Experiment gives unstrained Sr3V2O7 (I4/mmm) a = 3.839, c = 20.262 Å (single crystal, single-crystal diffraction). We ran DFT-PBEsol on Ruddlesden–Popper Sr₃V₂O₇ (+1% uniaxial deformation along [001]) and found that its unit-cell parameter a is 3.786 Å, its unit-cell parameter c is 20.39 Å, its crystal density is 5.416 g/cm³, its mean nearest-neighbour (NN) spacing is 2.079 Å, its d_min(V–first shell) is 1.893 Å and its longest center-to-vertex distance in the V coordination polyhedron is 1.990 Å.

We ran DFT-PBE on PtRuNi₂Si₄ in Pm (+0.8% (001) biaxial strain) and found that its unit-cell parameter a is 5.496 Å, its length of lattice vector b is 3.215 Å, its unit-cell parameter c is 6.136 Å, its crystal density is 8.054 g/cm³, its mean nearest-neighbour (NN) spacing is 2.365 Å and its d_min(Ni–first shell) is 2.314 Å.

When ordered Cs₀.₅Na₃.₅NiO₃ in C2/m is calculated with PBE+U, the unit-cell parameter a is 10.97 Å, the length of lattice vector b is 4.409 Å, the unit-cell parameter c is 10.85 Å and the conventional unit cell angle β is 90.30 °.

We ran DFT-PBE on IrCuAl₆ in P6̄m2 (at 3 GPa) and found that its unit-cell parameter a is 4.303 Å, its unit-cell parameter c is 7.597 Å, its crystal density is 5.693 g/cm³, its mean nearest-neighbour (NN) spacing is 2.485 Å, its d_min(Ir–first shell) is 2.484 Å and its longest center-to-vertex distance in the Ir coordination polyhedron is 2.815 Å.

When Rb₄PtPdF₁₂ in R3̄m is calculated with DFT-PBE, the unit-cell parameter a is 6.222 Å, the unit-cell parameter c is 30.48 Å, the crystal density is 4.248 g/cm³, the mean nearest-neighbour (NN) spacing is 2.213 Å, the d_min(F–first shell) is 1.942 Å and the longest center-to-vertex distance in the F coordination polyhedron is 1.971 Å.

When MgZn4O5 in Cm (-1% biaxial strain in the (100) plane) is calculated with DFT-PBE, the unit-cell parameter a is 10.84 Å, the length of lattice vector b is 3.244 Å, the unit-cell parameter c is 7.920 Å, the crystal density is 4.969 g/cm³, the mean nearest-neighbour (NN) spacing is 1.988 Å and the d_min(O–first shell) is 1.974 Å.

When PbSn in F222 (+1% (100) biaxial strain) is calculated with DFT-PBEsol, the unit-cell parameter a is 3.189 Å, the length of lattice vector b is 8.535 Å, the unit-cell parameter c is 43.42 Å, the crystal density is 9.158 g/cm³, the mean nearest-neighbour (NN) spacing is 3.115 Å and the d_min(Pb–first shell) is 3.128 Å.

We ran PBE+U on GdIn3Ga6Al in R-3c and found that its unit-cell parameter a is 9.294 Å and its unit-cell parameter c is 20.25 Å.

When Zr₄CrGa₃ in I4/mcm is calculated with DFT-PBE, the unit-cell parameter a is 10.67 Å and the unit-cell parameter c is 5.285 Å.

We ran DFT-r2SCAN on ordered Cd₀.₁Zn₀.₉ in Amm2 (-1.5% (001) biaxial strain) and found that its unit-cell parameter a is 4.378 Å, its length of lattice vector b is 2.735 Å, its unit-cell parameter c is 25.02 Å, its crystal density is 7.769 g/cm³, its mean nearest-neighbour (NN) spacing is 2.686 Å and its d_min(Zn–first shell) is 2.674 Å.

When InP (F-43m) is measured, the density is 4.787 g/cm³ (300 K). When InP (P63mc) is measured, a = 4.142, c = 6.801 Å (nanostructure, X-ray diffraction). We ran DFT-r2SCAN on wurtzite indium monophosphide and found that its unit-cell parameter a is 4.169 Å, its unit-cell parameter c is 6.843 Å, its crystal density is 4.702 g/cm³ and its mean nearest-neighbour (NN) spacing is 2.555 Å.

When NbWCo₆ in P6̄m2 (-1.2% (0001) biaxial strain) is calculated with DFT-PBEsol, the unit-cell parameter a is 5.006 Å, the unit-cell parameter c is 4.094 Å, the crystal density is 11.78 g/cm³, the mean nearest-neighbour (NN) spacing is 2.426 Å, the d_min(Nb–first shell) is 2.503 Å and the longest center-to-vertex distance in the Nb coordination polyhedron is 2.547 Å.

We ran DFT-r2SCAN on ordered Ge₀.₇₅Si₀.₂₅O₂ in P2/m and found that its unit-cell parameter a is 4.354 Å, its length of lattice vector b is 2.827 Å, its unit-cell parameter c is 8.727 Å, its crystal density is 5.782 g/cm³, its mean nearest-neighbour (NN) spacing is 1.835 Å and its conventional unit cell angle β is 90.36 °.

When ZrP₂S₆ in Fdd2 (+1.2% (100) biaxial strain) is calculated with DFT-PBEsol, the unit-cell parameter a is 7.756 Å, the length of lattice vector b is 11.67 Å, the unit-cell parameter c is 22.10 Å, the crystal density is 2.295 g/cm³, the mean nearest-neighbour (NN) spacing is 2.085 Å and the d_min(Zr–first shell) is 2.548 Å.

When SrCa₆Cd in P4/mmm (-1.6% (001) biaxial strain) is calculated with DFT-PBEsol, the unit-cell parameter a is 5.526 Å, the unit-cell parameter c is 9.750 Å, the crystal density is 2.457 g/cm³, the mean nearest-neighbour (NN) spacing is 3.568 Å, the d_min(Cd–first shell) is 3.454 Å and the longest center-to-vertex distance in the Cd coordination polyhedron is 3.454 Å.

When ordered Sn₀.₅Ge₀.₅ in R3̄m (+0.75% uniaxial deformation along [112̄0]) is calculated with DFT-PBE, the unit-cell parameter a is 4.391 Å, the unit-cell parameter c is 21.47 Å, the crystal density is 5.290 g/cm³, the mean nearest-neighbour (NN) spacing is 2.595 Å, the d_min(Ge–first shell) is 2.501 Å and the longest center-to-vertex distance in the Ge coordination polyhedron is 2.695 Å.

When YLuO₃ in P3m1 (+1.6% uniaxial deformation along [0001]) is calculated with DFT-PBEsol, the unit-cell parameter a is 3.570 Å, the unit-cell parameter c is 5.807 Å, the crystal density is 8.082 g/cm³, the mean nearest-neighbour (NN) spacing is 2.221 Å, the d_min(Y–first shell) is 2.174 Å and the longest center-to-vertex distance in the Y coordination polyhedron is 2.501 Å.

We ran DFT-PBEsol on ZrTaNbVC₄ in R3m (+3% (0001) biaxial strain) and found that its unit-cell parameter a is 3.227 Å, its unit-cell parameter c is 29.92 Å, its crystal density is 8.570 g/cm³, its mean nearest-neighbour (NN) spacing is 2.221 Å, its d_min(Zr–first shell) is 2.294 Å and its longest center-to-vertex distance in the Zr coordination polyhedron is 2.332 Å.

When HfSnS₂Se₂ in Pm (at 1 GPa) is calculated with PBE+D3(BJ), the unit-cell parameter a is 5.812 Å, the length of lattice vector b is 3.684 Å, the unit-cell parameter c is 6.471 Å, the crystal density is 6.226 g/cm³, the mean nearest-neighbour (NN) spacing is 2.583 Å and the d_min(Se–first shell) is 2.674 Å.

We ran DFT-PBE on Ba4BiSb in I4mm (-1.6% biaxial strain in the (001) plane) and found that its unit-cell parameter a is 5.246 Å, its unit-cell parameter c is 19.32 Å, its crystal density is 5.498 g/cm³, its mean nearest-neighbour (NN) spacing is 3.613 Å, its d_min(Sb–first shell) is 3.583 Å and its longest center-to-vertex distance in the Sb coordination polyhedron is 3.813 Å.

We ran DFT-PBE on InAl2P3 in P3m1 (at 4 GPa) and found that its unit-cell parameter a is 3.930 Å, its unit-cell parameter c is 9.653 Å, its crystal density is 3.366 g/cm³, its mean nearest-neighbour (NN) spacing is 2.370 Å, its d_min(Al–first shell) is 2.330 Å and its longest center-to-vertex distance in the Al coordination polyhedron is 2.383 Å.

We ran PBE+D3(BJ) on ordered MoVS₂.₅Se₁.₅ in P3m1 (-0.8% uniaxial deformation along [11̄00]) and found that its unit-cell parameter a is 3.176 Å, its unit-cell parameter c is 24.27 Å, its crystal density is 5.384 g/cm³, its mean nearest-neighbour (NN) spacing is 2.395 Å, its d_min(Mo–first shell) is 2.391 Å and its longest center-to-vertex distance in the Mo coordination polyhedron is 2.523 Å.

When Ru3NiCuAl3 in Amm2 (+1% biaxial strain in the (001) plane) is calculated with DFT-PBE, the unit-cell parameter a is 3.045 Å, the length of lattice vector b is 8.445 Å, the unit-cell parameter c is 8.250 Å, the crystal density is 7.927 g/cm³, the mean nearest-neighbour (NN) spacing is 2.552 Å and the d_min(Ru–first shell) is 2.563 Å.

When TiSiTe₂ in Pmm2 is calculated with rev-vdW-DF2, the unit-cell parameter a is 3.722 Å, the length of lattice vector b is 3.771 Å, the unit-cell parameter c is 7.113 Å, the crystal density is 5.508 g/cm³, the mean nearest-neighbour (NN) spacing is 2.713 Å and the d_min(Te–first shell) is 2.710 Å.